Eu₃InO [Pm-3m] by GGA-PBE => largest spin moment on one atom 6.589 μB
CaMg2Bi2 [P-3m1] by r²SCAN => volume 30.1 Å³/atom; vs experiment: volume = 29.57 Å³/atom (173 K, diffraction)